Calculated properties

## AgK2Rb2F5 [C2/m, monoclinic]
DFT (r2SCAN) results
density ρ: 3.927 g/cm^3
average nearest-neighbor distance: 2.592 Å
unit cell dimension a: 12.44 Å
lattice constant b: 3.824 Å
lattice parameter c: 9.210 Å
interaxial angle β in the conventional cell: 119.2 °

## Sc4CS3 [Cmmm, orthorhombic]
DFT (r2SCAN) results
density ρ: 3.619 g/cm^3
average nearest-neighbor distance: 2.441 Å
unit cell dimension a: 7.288 Å
lattice constant b: 10.20 Å
lattice parameter c: 3.555 Å
mean bond length between the C site and its 6 nearest neighbours: 2.352 Å

## ZnTe
DFT (r2SCAN) results
density ρ: 5.609 g/cm^3
average nearest-neighbor distance: 2.647 Å
unit cell dimension a: 6.114 Å
mean bond length between the Zn site and its 4 nearest neighbours: 2.647 Å
experiment: density = 5.72 g/cm³ (cubic, 298 K), a = 6.082 Å (zincblende, 298 K)

## La2Si2Te [R-3m, rhombohedral]
DFT-PBEsol results
density ρ: 6.023 g/cm^3
average nearest-neighbor distance: 2.866 Å
unit cell dimension a: 4.188 Å
lattice parameter c: 25.13 Å
mean bond length between the Si site and its 3 nearest neighbours: 2.421 Å

## CuAu-I-type MnPt
DFT (r2SCAN) results
density ρ: 14.05 g/cm^3
average nearest-neighbor distance: 2.717 Å
unit cell dimension a: 2.842 Å
lattice parameter c: 3.658 Å
mean bond length between the Pt site and its 12 nearest neighbours: 2.759 Å
experiment: a = 2.83 Å (β', CuAu I type (L1_0), primitive tetragonal cell)

## WOF4 [I4, tetragonal]
r2SCAN+rVV10 results
density ρ: 5.806 g/cm^3
unit cell dimension a: 6.317 Å
lattice parameter c: 3.955 Å
experiment: WOF4 (monoclinic, C2/m): density = 5.07 g/cm³

## MgGe2O5 [Cmcm, orthorhombic]
DFT (r2SCAN) results
density ρ: 4.900 g/cm^3
average nearest-neighbor distance: 1.857 Å
unit cell dimension a: 3.602 Å
lattice constant b: 9.675 Å
lattice parameter c: 9.706 Å
mean bond length between the Ge site and its 6 nearest neighbours: 1.919 Å

## Si7Ge9 [P3m1]
DFT (r2SCAN) results
density ρ: 4.104 g/cm^3
average nearest-neighbor distance: 2.398 Å
unit cell dimension a: 3.918 Å
lattice parameter c: 25.88 Å
mean bond length between the Si site and its 4 nearest neighbours: 2.397 Å

## Ag5AlF8 [C2/m, monoclinic]
DFT-PBEsol results
density ρ: 5.815 g/cm^3
average nearest-neighbor distance: 2.030 Å
unit cell dimension a: 9.539 Å
lattice constant b: 7.124 Å
lattice parameter c: 6.399 Å
interaxial angle β in the conventional cell: 109.4 °

## SrCa2N2 [P-3m1]
DFT (r2SCAN) results
density ρ: 3.523 g/cm^3
average nearest-neighbor distance: 2.481 Å
unit cell dimension a: 3.973 Å
lattice parameter c: 6.749 Å
mean bond length between the N site and its 7 nearest neighbours: 2.630 Å

## RbPCl3F [P1]
DFT-PBEsol results
density ρ: 2.256 g/cm^3
average nearest-neighbor distance: 2.223 Å
unit cell dimension a: 5.222 Å
lattice constant b: 5.262 Å
lattice parameter c: 7.665 Å
mean first-shell distance at the P site: 1.599 Å

## PdSeO4 [C2/c, monoclinic]
DFT-PBEsol results
density ρ: 4.357 g/cm^3
average nearest-neighbor distance: 1.733 Å
unit cell dimension a: 7.771 Å
lattice constant b: 6.445 Å
lattice parameter c: 7.684 Å
interaxial angle β in the conventional cell: 98.88 °
experiment: a = 8.171, b = 5.286, c = 8.115 Å (single crystal, single-crystal X-ray diffraction, on the paper's own axes)

## Ca4PoTe3 [Pm-3m, cubic]
DFT (r2SCAN) results
density ρ: 4.719 g/cm^3
average nearest-neighbor distance: 3.210 Å
unit cell dimension a: 6.420 Å
mean bond length at the Po site for 6-fold coordination: 3.210 Å
mean bond length at the Te site for 6-fold coordination: 3.210 Å

## CaLa2AlO [P4/mmm, tetragonal]
DFT (r2SCAN) results
density ρ: 4.876 g/cm^3
average nearest-neighbor distance: 2.668 Å
unit cell dimension a: 5.065 Å
lattice parameter c: 4.791 Å
mean bond length between the La site and its 2 nearest neighbours: 2.532 Å

## ScY2N3 [Immm, orthorhombic]
DFT (r2SCAN) results
density ρ: 5.377 g/cm^3
average nearest-neighbor distance: 2.350 Å
unit cell dimension a: 3.370 Å
lattice constant b: 4.792 Å
lattice parameter c: 10.13 Å
mean bond length between the Y site and its 6 nearest neighbours: 2.410 Å

## BaLaCu2Zn2 [P-3m1, trigonal]
DFT (r2SCAN) results
density ρ: 6.177 g/cm^3
average nearest-neighbor distance: 2.828 Å
unit cell dimension a: 4.486 Å
lattice parameter c: 8.239 Å
mean bond length between the Cu site and its 3 nearest neighbours: 2.590 Å

## PtTe2 [I4/mmm, tetragonal]
rVV10 results
density ρ: 8.982 g/cm^3
average nearest-neighbor distance: 2.738 Å
unit cell dimension a: 4.117 Å
lattice parameter c: 19.64 Å
mean bond length between the Pt site and its 5 nearest neighbours: 2.860 Å
experiment: PtTe2 (moncheite, P-3m1): density = 10.16 g/cm³

## Rb3I2Cl [Cmcm, orthorhombic]
hybrid DFT (HSE06) results
density ρ: 3.236 g/cm^3
average nearest-neighbor distance: 3.519 Å
unit cell dimension a: 15.02 Å
lattice constant b: 8.587 Å
lattice parameter c: 8.686 Å
mean bond length at the I site for 6-fold coordination: 3.675 Å

## Zr4S5Te3 [P3m1]
rVV10 results
density ρ: 4.780 g/cm^3
average nearest-neighbor distance: 2.704 Å
unit cell dimension a: 3.802 Å
lattice parameter c: 25.19 Å
mean bond length between the Zr site and its 6 nearest neighbours: 2.722 Å

## Heusler TiFe2Sn [Fm-3m, cubic]
DFT (r2SCAN) results
remark: doubtful: the run may have ended in a false, metastable or unconverged electronic or spin state
density ρ: 8.601 g/cm^3
average nearest-neighbor distance: 2.594 Å
unit cell dimension a: 5.990 Å
mean bond length between the Fe site and its 8 nearest neighbours: 2.594 Å
experiment: a = 6.063 Å (powder, 295 K)

## Sc2BaSnO6 [R3, rhombohedral]
DFT (r2SCAN) results
density ρ: 5.479 g/cm^3
average nearest-neighbor distance: 2.113 Å
unit cell dimension a: 5.587 Å
lattice parameter c: 14.87 Å
mean bond length between the Ba site and its 6 nearest neighbours: 2.742 Å

## MgZn6In [P-6m2]
DFT (r2SCAN) results
density ρ: 6.677 g/cm^3
average nearest-neighbor distance: 2.729 Å
unit cell dimension a: 5.911 Å
lattice parameter c: 4.368 Å
mean bond length between the Zn site and its 12 nearest neighbours: 2.854 Å

## rock-salt BaO [Fm-3m, cubic]
DFT-PBEsol results
density ρ: 6.158 g/cm^3
average nearest-neighbor distance: 2.744 Å
unit cell dimension a: 5.489 Å
mean bond length between the Ba site and its 6 nearest neighbours: 2.744 Å
experiment: density = 5.992 g/cm³ (cubic, single crystal, 298 K), a = 5.52 Å (sodium chloride structure, 298 K)

## Cs2AlH5 [P4/mmm]
hybrid DFT (HSE06) results
density ρ: 3.122 g/cm^3
average nearest-neighbor distance: 2.080 Å
unit cell dimension a: 6.389 Å
lattice parameter c: 3.881 Å
mean bond length between the Cs site and its 10 nearest neighbours: 3.059 Å

## ZnRh2 [Fd-3m, cubic]
DFT (r2SCAN) results
density ρ: 9.953 g/cm^3
average nearest-neighbor distance: 2.665 Å
unit cell dimension a: 7.127 Å
mean bond length between the Zn site and its 16 nearest neighbours: 2.987 Å

## PbHg2ZnS4 [I-42m, tetragonal]
hybrid DFT (HSE06) results
density ρ: 6.343 g/cm^3
average nearest-neighbor distance: 2.473 Å
unit cell dimension a: 6.085 Å
lattice parameter c: 11.34 Å
mean bond length between the Pb site and its 4 nearest neighbours: 2.833 Å

## ZrRu2Si [Fm-3m, cubic], [001] axis strained uniaxially by -1%
DFT (r2SCAN) results
density ρ: 9.090 g/cm^3
average nearest-neighbor distance: 2.672 Å
shortest Ru–neighbor distance in the first coordination shell: 2.672 Å
longest center-to-vertex distance in the Ru coordination polyhedron: 2.672 Å
⟨ε_⊥⟩: 0.251 %

## NiAgSn [I4/mmm, tetragonal]
DFT (r2SCAN) results
density ρ: 9.039 g/cm^3
average nearest-neighbor distance: 2.670 Å
unit cell dimension a: 4.083 Å
lattice parameter c: 12.58 Å
mean bond length between the Ag site and its 9 nearest neighbours: 2.798 Å

## Sr2PbGeO4 [Pmm2, orthorhombic]
DFT (r2SCAN) results
density ρ: 5.240 g/cm^3
average nearest-neighbor distance: 2.070 Å
unit cell dimension a: 3.758 Å
lattice constant b: 6.056 Å
lattice parameter c: 7.228 Å
mean bond length at the Ge site for 2-fold coordination: 1.769 Å

## HfW2N [P4/nmm, tetragonal]
DFT (r2SCAN) results
density ρ: 16.74 g/cm^3
average nearest-neighbor distance: 2.336 Å
unit cell dimension a: 3.182 Å
lattice parameter c: 10.97 Å
mean first-shell distance at the W site: 2.721 Å

## HgHfO3 [R-3c, rhombohedral]
DFT (r2SCAN) results
density ρ: 10.87 g/cm^3
average nearest-neighbor distance: 2.120 Å
unit cell dimension a: 5.595 Å
lattice parameter c: 14.44 Å
mean bond length between the Hg site and its 3 nearest neighbours: 2.224 Å

## Mn5Pd [P4/mmm, tetragonal]
DFT-PBEsol results
remark: doubtful
density ρ: 9.152 g/cm^3
average nearest-neighbor distance: 2.468 Å
unit cell dimension a: 2.573 Å
lattice parameter c: 10.44 Å
mean bond length between the Mn site and its 12 nearest neighbours: 2.519 Å